| Crystal | Symmetry | Case | Theory | Remark | Result | measured |
|---|---|---|---|---|---|---|
| In5GaAlP7 | R3m | - | PET-MAD-S 1.6 (machine-learned potential) | - | ΔHf -0.42 eV atom⁻¹ | - |
| ordered Hf0.5Zr0.5PtPd2 | P4/mmm | +1.6% biaxial strain parallel to (110) | MACE-MPA-0 (machine-learned potential) | - | strain-induced change in total energy 8.046 meV per atom; half-trace of the in-plane stress tensor (compression negative) 4.776 GPa | - |
| CdLa2MnO6 | R-3 | using the MgLa2MnO6 cell parameters | r2SCAN+rVV10 | - | net magnetic moment μ 0.30 μ_B/atom | - |
| Ti3Ni4 | R-3 | at 3 GPa | r²SCAN | - | density of states N(E) averaged over approximately EF ± 0.4 eV 0.774 states/eV per atom | - |
| UNi4Al | F-43m | - | r²SCAN | - | lattice constant a 6.816 Å; ρ 10.48 g/cc; avg. NN distance rNN 2.531 Å; shortest bond length from Al to its first coordination sphere 2.823 Å; first-shell Al bond distance (max.) 2.951 Å | a = 6.81 Å (UNi5 type (AuBe5 type), cubic, X-ray diffraction) |
| Ca8Bi3PO2 | Amm2 | - | HSE06 | - | calculated band gap 1.66 eV | - |
| WMo2VO8 | P2/m | - | PBEsol | - | density of states N(E) averaged over approximately EF ± 0.4 eV 0.451 states/eV per atom | - |
| NaMgSb | P4/nmm | uniaxially strained by +2% along [110], zero transverse strain | LAK | - | directional harmonic mean hole mass ⟨1/mh*⟩⁻¹ 0.329 mₑ; axial stress under uniaxial loading (tensile positive) 0.688 GPa | - |
| TlMnBr3 | Pm-3m | - | PBEsol | - | net magnetic moment μ 0.00 μ_B/atom | - |
| Ti2AlC MAX phase | - | under uniaxial strain of -2% in the [0001] direction | r²SCAN | - | density of states N(E) averaged over approximately EF ± 0.2 eV 0.318 states/eV per atom; strain-induced change in total energy 4.869 meV per atom; axial stress under uniaxial loading (tensile positive) -5.679 GPa | - |
| Cu2MgCl4 | Ama2 | - | r²SCAN | doubtful: it includes the strain energy of another functional's geometry | energy relative to the I-42m ordering 17.27 meV per atom | - |
| C12H16Cl4N2O6Pt | P-1 | at 8 gigapascals | EV93 | - | effective mass of electrons 1.37 mₑ | - |
| Al5GaN5As | P1 | +1.2% biaxial strain parallel to (001) | PET-MAD-S 1.6 (machine-learned potential) | - | strain-induced change in total energy 3.323 meV per atom; half-trace of the in-plane stress tensor (compression negative) 3.631 GPa | - |
| ordered W0.75Mo0.25O3 | I4mm | at 12 gigapascals | r²SCAN | doubtful | directional harmonic mean hole mass ⟨1/mh*⟩⁻¹ 1.570 mₑ | - |
| Tl2PbF2I4 | I4/mmm | - | HSE06 | - | effective mass of electrons 0.37 mₑ | - |
| C6H18SSi2 | C2/c | - | r2SCAN+rVV10 | - | cell volume per atom 9.8 A^3/atom | volume = 10.43 Å³/atom (100 K, diffraction) |